Calculated properties

- half-Heusler NiTiSi, +2.4% uniaxial strain along [001], other dimensions held: DFT-HSE06 calculated VBM–CBM gap 1.0 eV
- cubic Li₄BrCl₃ in Pm3̄m: PBE0@PBE calculated VBM–CBM gap 8.2 eV
- rock-salt PbTe in Fm-3m, +1.5% biaxial strain in the (001) plane: PBE0 calculated VBM–CBM gap 1.7 eV [observed: unstrained PbTe (rock salt, Fm-3m): band gap 0.31 eV (300 K)]
- Pt2Ga3 in P-3m1, +0.75% biaxial strain in the (0001) plane: PBE+SOC calculated VBM–CBM gap 0.0 eV
- tetragonal AlB₂N₃ in I4̄m2, -0.8% biaxial strain in the (001) plane: PBE0@PBE calculated VBM–CBM gap 5.1 eV
- tetragonal TiPbO₃: GW (G₀W₀@PBEsol) calculated VBM–CBM gap 3.6 eV
- Li2ZrN2 in P-3m1, +2% uniaxial strain along [11-20], other dimensions held: GW (G₀W₀@PBEsol) calculated VBM–CBM gap 2.7 eV
- tetragonal WTaGe₄ in P4/mmm: DFT-PBEsol calculated VBM–CBM gap 0.0 eV
- tetragonal AlHf₂ in I4/mcm, on the lattice of Hf2Ni: WC calculated VBM–CBM gap 0.0 eV
- tetragonal Al₃GaN₄ in P4̄m2, +3% uniaxial strain along [001], other dimensions held: HSE06@PBE calculated VBM–CBM gap 4.4 eV [observed: Al0.75Ga0.25N (alloy, wurtzite, P63mc): band gap 5.25 eV (film, 300 K, deep-UV photoluminescence)]
- tetragonal SiS2 in I-42d: GW (G₀W₀@PBE) calculated VBM–CBM gap 4.3 eV
- O1-TiLiS₂, +0.8% biaxial strain in the (11-20) plane: DFT-PBE calculated VBM–CBM gap 0.0 eV
- zincblende GaP: DFT-PBEsol calculated VBM–CBM gap 1.5 eV [observed: band gap 2.26 eV (zinc blende, indirect)]
- CaGaGeH in P3m1: HSE06+D3(BJ) calculated VBM–CBM gap 0.8 eV
- cubic Be₄TeS₃ in P4̄3m: AM05 calculated VBM–CBM gap 1.7 eV
- hexagonal KO in P6₃/mmc: DFT-PBE calculated VBM–CBM gap 2.0 eV
- periclase (MgO), +2.4% biaxial strain in the (001) plane: DFT-PBEsol calculated VBM–CBM gap 4.3 eV [observed: unstrained MgO (magnesia, Fm-3m): band gap 7.8 eV]
- AgTaO3 in R-3c: HSE06@PBE calculated VBM–CBM gap 3.7 eV
- cubic Mg₃SrO₄ in Pm3̄m: GW (G₀W₀@PBEsol) calculated VBM–CBM gap 3.9 eV
- cubic BaF₂: GW (G₀W₀@LDA) calculated VBM–CBM gap 10.0 eV [observed: band gap 10.5 eV]
- half-Heusler PtZrGe in F4̄3m, on the lattice of TiPtGe: WC+SOC calculated VBM–CBM gap 1.2 eV
- YGa2 in P6/mmm: optB86b-vdW calculated VBM–CBM gap 0.0 eV [observed: band gap 0 eV (C32, a metal, no gap)]
- tetragonal BNO₄ in I4̄: HSE06@PBE calculated VBM–CBM gap 9.0 eV
- 2H-ZnS: PBE+D3(BJ) calculated VBM–CBM gap 2.2 eV [observed: band gap 3.91 eV (2H, 2 K, gap at Gamma)]
- cubic AlAs, +1.5% uniaxial strain along [111]: DFT-HSE06 calculated VBM–CBM gap 2.1 eV [observed: unstrained AlAs (F-43m): band gap 2.16 eV]
- hexagonal ScAgO₂ in P6₃/mmc: GW (G₀W₀@PBE) calculated VBM–CBM gap 3.6 eV [observed: ScAgO2 (R-3m): optical gap 3.8 eV (powder, diffuse reflectance)]
- tetragonal LiKSe in P4/nmm, +1.5% biaxial strain in the (110) plane: DFT-HSE06 calculated VBM–CBM gap 3.5 eV
- cubic SrCl₂, at 3 GPa: GW (G₀W₀@LDA) (remark: doubtful: the step to a band edge, which was taken from another method's bands, may not hold here) calculated VBM–CBM gap 7.9 eV [observed: SrCl2 (Fm-3m) at ambient pressure: band gap 7.5 eV (Cl K and L2)]
- rhombohedral Hf₂CN in R3̄m: optB88-vdW calculated VBM–CBM gap 0.0 eV
- Al₂MgO₄ spinel: HSE06@PBE calculated VBM–CBM gap 7.1 eV
- tetragonal GaYN₂ in P4̄m2, at 5 GPa: DFT-HSE06 calculated VBM–CBM gap 1.6 eV
- In2PAs in R-3m: DFT-PBE calculated VBM–CBM gap 0.0 eV